DFT results

Q: What does PET-OMAD-S (machine-learned potential) give for ordered PbSnAs0.5Sb1.5 (space group C2/m)?
A: The Voigt–Reuss–Hill shear modulus is 21.47 GPa, the aggregate Young's modulus Y (VRH) is 56.85 GPa, the polycrystalline Poisson's ratio ν (Hill average) is 0.324, the longitudinal sound speed in the polycrystalline material is 3.196 km/s, the S-wave velocity of the polycrystalline material is 1.631 km/s and the θD^el is 179.0 K.

Q: What does PET-OMAD-S+D3(BJ) (machine-learned potential) give for RbKZrCl6 (space group I-4)?
A: The Voigt–Reuss–Hill shear modulus is 6.99 GPa, the aggregate Young's modulus Y (VRH) is 18.62 GPa, the elastic stiffness c11 is 33.71 GPa, the elastic stiffness c12 is 8.16 GPa, the elastic stiffness c13 is 14.44 GPa and the elastic stiffness c33 is 24.70 GPa.

Task: estimate the MACE-MPA-0 (machine-learned potential) result for Co6Ga5Al (space group Cmmm).
Answer: Voigt–Reuss–Hill shear modulus 83.02 GPa, aggregate Young's modulus Y (VRH) 216.0 GPa, polycrystalline Poisson's ratio ν (Hill average) 0.301, longitudinal sound speed in the polycrystalline material 5.859 km/s, S-wave velocity of the polycrystalline material 3.129 km/s and θD^el 455.8 K

Task: estimate the MACE-MPA-0 (machine-learned potential) result for Co3Ni2Cu2 (space group C2/m).
Answer: Voigt–Reuss–Hill shear modulus 87.72 GPa, aggregate Young's modulus Y (VRH) 226.8 GPa, polycrystalline Poisson's ratio ν (Hill average) 0.293, longitudinal sound speed in the polycrystalline material 5.804 km/s, S-wave velocity of the polycrystalline material 3.142 km/s and θD^el 465.9 K

Task: estimate the MACE-MPA-0 (machine-learned potential) result for MgTaRu2 (space group Fm-3m).
Answer: Voigt–Reuss–Hill shear modulus 101.7 GPa, aggregate Young's modulus Y (VRH) 263.6 GPa, elastic stiffness c11 388.6 GPa, elastic stiffness c12 128.9 GPa, elastic stiffness c44 86.29 GPa and polycrystalline Poisson's ratio ν (Hill average) 0.296

Task: estimate the PET-MAD-S 1.6 (machine-learned potential) result for ordered Sn0.25Ge0.125Si0.625 (space group Amm2).
Answer: Voigt–Reuss–Hill shear modulus 39.59 GPa, aggregate Young's modulus Y (VRH) 99.95 GPa, polycrystalline Poisson's ratio ν (Hill average) 0.262, calculated Vickers hardness (empirical relation) 5.978 GPa, longitudinal sound speed in the polycrystalline material 5.604 km/s and S-wave velocity of the polycrystalline material 3.180 km/s

Q: What does PET-MAD-S 1.6 (machine-learned potential) give for Zr4IrZn3 (space group Pmmm) (remark: doubtful: it relaxed to a cell whose proportions differ from the given one's by over 8%)?
A: The Voigt–Reuss–Hill shear modulus is 19.80 GPa, the aggregate Young's modulus Y (VRH) is 56.28 GPa, the polycrystalline Poisson's ratio ν (Hill average) is 0.421, the longitudinal sound speed in the polycrystalline material is 4.107 km/s, the S-wave velocity of the polycrystalline material is 1.515 km/s and the θD^el is 194.9 K.

Task: estimate the PET-OMat-S (machine-learned potential) result for Ta5Mn4Fe (space group P4/mmm).
Answer: Voigt–Reuss–Hill shear modulus 100.3 GPa, aggregate Young's modulus Y (VRH) 261.8 GPa, elastic stiffness c11 402.1 GPa, elastic stiffness c12 137.4 GPa, elastic stiffness c13 134.4 GPa and elastic stiffness c33 399.2 GPa

Task: estimate the PBEsol result for HgS (space group R3m).
Answer: Voigt–Reuss–Hill shear modulus 15.71 GPa, aggregate Young's modulus Y (VRH) 43.36 GPa, elastic stiffness c11 83.22 GPa, elastic stiffness c12 52.74 GPa, elastic stiffness c13 43.80 GPa and elastic stiffness c33 92.99 GPa

Task: estimate the EAM (force field) result for WAu3 (space group Pmmn).
Answer: Voigt–Reuss–Hill shear modulus 30.49 GPa, aggregate Young's modulus Y (VRH) 86.20 GPa, polycrystalline Poisson's ratio ν (Hill average) 0.413, longitudinal sound speed in the polycrystalline material 3.354 km/s, S-wave velocity of the polycrystalline material 1.289 km/s and θD^el 167.5 K

Task: estimate the MACE-MPA-0 (machine-learned potential) result for Ba2PtCuSb2 (space group P-6m2).
Answer: Voigt–Reuss–Hill shear modulus 25.99 GPa, aggregate Young's modulus Y (VRH) 66.30 GPa, elastic stiffness c11 103.7 GPa, elastic stiffness c12 52.49 GPa, elastic stiffness c13 24.54 GPa and elastic stiffness c33 60.38 GPa

Task: estimate the PET-MAD-S 1.6 (machine-learned potential) result for TiW4Si3C8 (space group P3m1).
Answer: Voigt–Reuss–Hill shear modulus 93.16 GPa, aggregate Young's modulus Y (VRH) 244.5 GPa, elastic stiffness c11 324.7 GPa, elastic stiffness c12 124.1 GPa, elastic stiffness c13 158.1 GPa and elastic stiffness c33 465.6 GPa

Q: What does r2SCAN give for NiV2S4 (space group C2/m) (keeping the NiAl2S4 lattice) (remark: doubtful: the cells may be in different spin or electronic states, so their differences needn't come from the stated change)?
A: The Voigt–Reuss–Hill shear modulus is 51.52 GPa and the aggregate Young's modulus Y (VRH) is 126.2 GPa.

Task: estimate the PET-MAD-S 1.6 (machine-learned potential) result for Ir4In3Pb3 (space group P2/m).
Answer: Voigt–Reuss–Hill shear modulus 36.59 GPa, aggregate Young's modulus Y (VRH) 98.56 GPa, polycrystalline Poisson's ratio ν (Hill average) 0.347, longitudinal sound speed in the polycrystalline material 3.345 km/s, S-wave velocity of the polycrystalline material 1.619 km/s and θD^el 197.5 K

Task: estimate the PET-OMAD-S+D3(BJ) (machine-learned potential) result for AgCuZnSiS4 (space group I-4).
Answer: Voigt–Reuss–Hill shear modulus 26.89 GPa, aggregate Young's modulus Y (VRH) 73.24 GPa, elastic stiffness c11 108.3 GPa, elastic stiffness c12 75.93 GPa, elastic stiffness c13 77.65 GPa and elastic stiffness c33 116.5 GPa

Q: What does PET-OMAD-S+D3(BJ) (machine-learned potential) give for InGa2Te3 (space group C2/m)?
A: The Voigt–Reuss–Hill shear modulus is 16.33 GPa, the aggregate Young's modulus Y (VRH) is 41.68 GPa and the polycrystalline Poisson's ratio ν (Hill average) is 0.277.

Q: What does PBEsol give for MgAuF5 (space group P-1)?
A: The Voigt–Reuss–Hill shear modulus is 19.65 GPa, the aggregate Young's modulus Y (VRH) is 49.43 GPa, the polycrystalline Poisson's ratio ν (Hill average) is 0.258, the longitudinal sound speed in the polycrystalline material is 3.332 km/s and the S-wave velocity of the polycrystalline material is 1.904 km/s.

Q: What does SevenNet-l3i5 (machine-learned potential) give for CaBNO5 (space group P3121)?
A: The Voigt–Reuss–Hill shear modulus is 48.98 GPa, the aggregate Young's modulus Y (VRH) is 126.7 GPa, the elastic stiffness c11 is 181.4 GPa, the elastic stiffness c12 is 73.39 GPa, the elastic stiffness c13 is 53.80 GPa and the elastic stiffness c33 is 197.1 GPa.

Task: estimate the PET-OMat-S (machine-learned potential) result for SnS (space group P-6m2).
Answer: Voigt–Reuss–Hill shear modulus 9.83 GPa, aggregate Young's modulus Y (VRH) 27.60 GPa, elastic stiffness c11 46.92 GPa, elastic stiffness c12 42.19 GPa, elastic stiffness c13 38.88 GPa and elastic stiffness c33 131.9 GPa
Experimentally, SnS (Pnma) has a shear modulus of 23.1 GPa (at room temperature, from the speeds of sound, on a sintered polycrystal) and a Young's modulus of 39.6 GPa (ultrasonic pulse echo).

Task: estimate the PBEsol result for HgMg3S3Te (space group P3m1).
Answer: Voigt–Reuss–Hill shear modulus 14.23 GPa, aggregate Young's modulus Y (VRH) 39.03 GPa, elastic stiffness c11 73.25 GPa, elastic stiffness c12 43.68 GPa, elastic stiffness c13 37.26 GPa and elastic stiffness c33 74.25 GPa

Task: estimate the PET-MAD-S 1.6 (machine-learned potential) result for Si4CSn3 (space group Pmm2).
Answer: Voigt–Reuss–Hill shear modulus 34.48 GPa, aggregate Young's modulus Y (VRH) 88.94 GPa, polycrystalline Poisson's ratio ν (Hill average) 0.290, longitudinal sound speed in the polycrystalline material 5.069 km/s, S-wave velocity of the polycrystalline material 2.757 km/s and θD^el 326.9 K

Q: What does PET-OMat-S (machine-learned potential) give for Cr5W4 (space group P-3m1)?
A: The Voigt–Reuss–Hill shear modulus is 119.4 GPa, the aggregate Young's modulus Y (VRH) is 310.4 GPa, the elastic stiffness c11 is 412.7 GPa, the elastic stiffness c12 is 174.4 GPa, the elastic stiffness c13 is 188.9 GPa and the elastic stiffness c33 is 399.1 GPa.

Q: What does MACE-MPA-0 (machine-learned potential) give for ordered BaMo0.5W0.5O3 (space group Fm-3m)?
A: The Voigt–Reuss–Hill shear modulus is 50.48 GPa, the aggregate Young's modulus Y (VRH) is 135.3 GPa, the elastic stiffness c11 is 202.9 GPa, the elastic stiffness c12 is 110.2 GPa, the elastic stiffness c44 is 53.45 GPa and the polycrystalline Poisson's ratio ν (Hill average) is 0.340.

Q: What does EAM (force field) give for Ta2W4Mo (space group R-3m)?
A: The Voigt–Reuss–Hill shear modulus is 120.9 GPa, the aggregate Young's modulus Y (VRH) is 313.9 GPa, the elastic stiffness c11 is 429.3 GPa, the elastic stiffness c12 is 181.3 GPa, the elastic stiffness c13 is 172.6 GPa and the elastic stiffness c33 is 426.0 GPa.